{"formula": "monoclinic PtPdSi2", "sg": "P21/m", "case": "applied [010]–[001] shear of +2.25%", "xc": "SevenNet-l3i5 (machine-learned potential)", "strain energy per atom [meV per atom]": 0.830, "stress in shear [GPa]": 0.766}
{"formula": "RuO2", "sg": "P42/mnm", "case": "at 9 GPa", "xc": "GFN1-xTB (tight binding)", "mean atomic volume [A^3/atom]": 10.1, "lab value": "RuO2 (P42/mnm) at ambient pressure: volume = 10.46 Å³/atom (diffraction)"}
{"formula": "orthorhombic Pb3ZrTi2O9", "sg": "Pmm2", "case": "under biaxial strain of +2% in the (001) plane", "xc": "r2SCAN meta-GGA", "remark": "doubtful", "harmonic mean of the directional hole effective masses [m₀]": 0.570}
{"formula": "cubic NbC", "sg": "F-43m", "xc": "DFT (PBE)", "mean atomic volume [A^3/atom]": 14.3, "lab value": "NbC (Fm-3m): volume = 11.16 Å³/atom (diffraction)"}
{"formula": "orthorhombic Ru2P", "sg": "Pnma", "case": "under biaxial strain of +1% in the (001) plane", "xc": "DFT (PBEsol)", "cell parameter a [Å]": 5.884, "lattice constant b [Å]": 3.875, "c-axis lattice parameter [Å]": 6.849, "calculated density [g/cm³]": 9.917, "average distance from each atom to its closest neighbor [Å]": 2.265, "minimum distance from Ru to its nearest neighbors [Å]": 2.254, "lab value": "Ru2P (Pnma): a = 5.902, b = 3.859, c = 6.896 Å (diffraction, on the paper's own axes); unstrained Ru2P (Pnma): density = 9.855 g/cm³ (x-ray)"}
{"formula": "t-ZrO2", "xc": "vdW-DF-cx", "electron band mass [m₀]": 0.76}
{"formula": "monoclinic CuMoP2S6", "sg": "C2", "xc": "LDA+U", "magnetic moment per atom [μB/atom]": 0.30}
{"formula": "monoclinic HfTi7Si8", "sg": "Pm", "case": "-1% [010] uniaxial strain", "xc": "r2SCAN meta-GGA", "distance from Hf to its farthest first-shell neighbor [Å]": 2.831, "⟨ε_⊥⟩ [%]": 0.309}
{"formula": "trigonal IrOTe", "sg": "P3m1", "xc": "PBE+rVV10L", "mean atomic volume [A^3/atom]": 17.0}
{"formula": "tetragonal Sr3CrO4F", "sg": "I4/mcm", "xc": "r2SCAN meta-GGA", "magnetic moment per atom [μB/atom]": 0.00}
{"formula": "Bi2InSbTe6", "case": "2D slab", "xc": "HSE03", "computed bandgap energy [eV]": 0.91}
{"formula": "Ag2SnTe3", "sg": "Cc", "xc": "DFT (PBEsol)", "ΔE_f [eV per atom]": -0.08}
{"formula": "Se", "sg": "C2/m", "xc": "PET-MAD-S 1.6 (machine-learned potential)", "mean atomic volume [A^3/atom]": 23.3, "lab value": "Se (P21/c): volume = 29.25 Å³/atom (150 K, diffraction)"}
{"formula": "cubic AuSn2", "sg": "Fm-3m", "xc": "PET-OMat-S (machine-learned potential)", "lowest zone-centre optic mode frequency (negative when imaginary) [1/cm]": 92.19}
{"formula": "Cs2RbTaO8", "sg": "I-42m", "case": "+1% biaxial strain in the (001) plane", "xc": "SevenNet-0 (machine-learned potential)", "mean atomic volume [A^3/atom]": 19.5}
{"formula": "cubic CoGa", "sg": "Pm-3m", "case": "lattice fixed to that of CoFe", "xc": "DFT-LDA", "N(E) within ~0.2 eV of E_F [states/eV per atom]": 0.508, "average electron speed at the Fermi level [10⁵ m/s]": 3.027, "maximum local spin moment [Bohr magnetons]": 0.000}
{"formula": "orthorhombic Al4PAs2Sb", "sg": "Amm2", "xc": "PBE0", "remark": "doubtful: it includes the strain energy of another functional's geometry", "ΔE vs. Pmm2 order [meV per atom]": 15.24}
{"formula": "PdCrO2", "sg": "C2/m", "xc": "DFT (PBEsol)", "cell parameter a [Å]": 4.858, "lattice constant b [Å]": 2.928, "c-axis lattice parameter [Å]": 6.262, "calculated density [g/cm³]": 7.324, "average distance from each atom to its closest neighbor [Å]": 1.964, "conventional unit cell angle β [degrees]": 104.2}
{"formula": "orthorhombic Ti2N2ClBr", "sg": "Pmm2", "case": "under biaxial strain of -1.5% in the (001) plane", "xc": "PBE+D3(BJ)", "remark": "without LO-TO splitting", "highest optical phonon frequency at Γ [1/cm]": 684}
{"formula": "monoclinic ScAl3N4", "sg": "Cm", "case": "(100)-plane biaxial strain: +2%, cell clamped out of plane", "xc": "vdW-DF2", "remark": "doubtful", "electron band mass [m₀]": 0.34}
{"formula": "cubic GaB3P4", "sg": "P-43m", "xc": "GFN1-xTB (tight binding)", "mean atomic volume [A^3/atom]": 14.6}
{"formula": "BaSrTi2O6", "sg": "P4/mmm", "case": "P4/mmm order with 67% unlike pairs", "xc": "rigid-ion Morse (force field)", "configurational energy relative to the ordered P4/mmm structure containing 33% unlike pairs [meV per atom]": 2.659}
{"formula": "ZrNbN2", "sg": "P4/mmm", "xc": "PW91", "mean atomic volume [A^3/atom]": 11.5}
{"formula": "monoclinic W3MnCo4P4", "sg": "Pm", "case": "under biaxial strain of +1.6% in the (010) plane", "xc": "DFT (PBEsol)", "remark": "doubtful", "mean biaxial stress (tension positive) [GPa]": 4.458}
{"formula": "TiS2", "case": "2D slab", "xc": "DFT (PBEsol)", "lowest zone-centre optic mode frequency (negative when imaginary) [1/cm]": 191.9}
{"formula": "trigonal HfSeTe", "sg": "P-3m1", "xc": "DFT (PBE)", "remark": "doubtful: it includes the strain energy of another functional's geometry", "ΔE_f [eV per atom]": -0.97}
{"formula": "tetragonal HfTa2C3", "sg": "I4/mmm", "case": "+1.6% [100] uniaxial strain", "xc": "DFT (PBE)", "mean atomic volume [A^3/atom]": 11.7}
{"formula": "2H-AlP", "xc": "DFT (PBE)", "Debye temperature Θ_D from the average sound velocity [K]": 535.3, "lab value": "AlP (F-43m): Debye temperature = 687 K (300 K)"}
{"formula": "Sb2S3", "sg": "R-3m", "xc": "GW (G0W0@PBE)", "computed direct band gap [eV]": 0.404, "lab value": "Sb2S3 (Pnma): smallest direct gap = 1.72 eV (single crystal, direct, optical absorption)"}
{"formula": "K2TaNbO6", "sg": "P4mm", "case": "+0.8% biaxial strain in the (001) plane", "xc": "HSE06@PBE", "computed bandgap energy [eV]": 3.42, "lab value": "unstrained KTa0.5Nb0.5O3 (alloy): band gap = 3.6 eV"}
{"formula": "CdZn5Se3Te3", "sg": "P3m1", "xc": "WC", "ΔE_f [eV per atom]": -0.39}
{"formula": "WMoSe2Te2", "case": "2D slab", "xc": "DFT (PBE)", "computed bandgap energy [eV]": 0.18}